InAlPt2Ta2 in P-4m2, #115 was studied in PBEsol, where its GH equals 78.39 GPa, its Young's modulus (Voigt–Reuss–Hill average) equals 205.9 GPa, its single-crystal elastic constant C11 equals 296.7 GPa, its single-crystal elastic constant C12 equals 112.6 GPa and its single-crystal elastic constant C13 equals 142.2 GPa.
AgCd2InSe4 in Cm was studied in LAK (remark: doubtful: it includes the strain energy of another functional's geometry), where its E_f equals -0.69 eV per atom.
Mn4ZnSe2Te3 in I-4m2, #119 was studied in HSE06, where its calculated energy band gap equals 1.57 eV.
Y2ScGaO6 in R-3 (on the lattice of Y2ScAlO6) was studied in GW (G₀W₀@HSE06), where its calculated energy band gap equals 6.98 eV.
Within GFN1-xTB (tight binding), 3R-MoSe2 (under uniaxial strain of +2% in the [0001] direction, other dimensions fixed) (remark: doubtful: it relaxed to a cell whose proportions differ from the given one's by over 8%) is found to have an orientationally averaged effective hole mass (harmonic average) of 1.599 mₑ, a ΔE vs. the undeformed cell of 1.438 meV atom⁻¹ and a longitudinal stress in uniaxial tension (+) or compression (−) of 1.046 GPa. Measurements on MoSe2 (phase not stated) find a hole mass of 0.67 m_e (monolayer, spin-resolved, lighter of two spin-split valence bands).
Within PBEsol, Sn4Mn4YLa2 in Immm, #71 (remark: not the ground state) is found to have an E_f of -0.27 eV per atom.
Within HSE06, Ga6AlP6As in R3m (at 1 GPa) is found to have a calculated minimum vertical band gap of 2.316 eV.
Ba6AlSbAs in P-6 was studied in PBEsol, where its E_f equals -0.63 eV per atom.
TaAsP in P2/c (+0.8% uniaxial strain along [010]) was studied in r2SCAN, where its distance from phosphorus to the furthest atom in its first coordination sphere equals 2.992 Å and its average transverse strain equals -0.139 %.
Within HSE06, Bi2FeSrO6 in R3, #146 (parallel spin configuration) is found to have a calculated energy band gap of 0.44 eV.
Within CHGNet 0.3.0 (machine-learned potential), NiLa in Cmcm, #63 is found to have a volume of 23.0 Å3/atom.
Ga2InZnBa in Imm2, #44 was studied in HSE06, where its bulk modulus K equals 46 GPa.
Within r2SCAN, HgNaSe in C2/m, #12 (under uniaxial strain of +2% in the [001] direction, other dimensions fixed) is found to have an orientationally averaged effective hole mass (harmonic average) of 0.552 mₑ.
Within HSE06, Al5InP2As4 in P3m1, #156 (under an applied pressure of 1 GPa) is found to have an electron effective mass m* of 0.33 mₑ.
Ni3Cu2Ga in Cmmm (+1% uniaxial strain along [001]) was studied in r2SCAN, where its lattice parameter along the a axis equals 3.668 Å, its b lattice parameter equals 10.87 Å, its c equals 3.372 Å, its density equals 9.210 g/cc, its average distance from each atom to its closest neighbor equals 2.465 Å and its distance from gallium to the closest atom in its first coordination shell equals 2.469 Å.
Within rVV10, C18Br6 in Fdd2, #43 is found to have a volume of 19.1 Å3/atom. In the lab, C18Br6 (Fdd2) shows a volume of 19.28 Å³/atom (150 K, diffraction).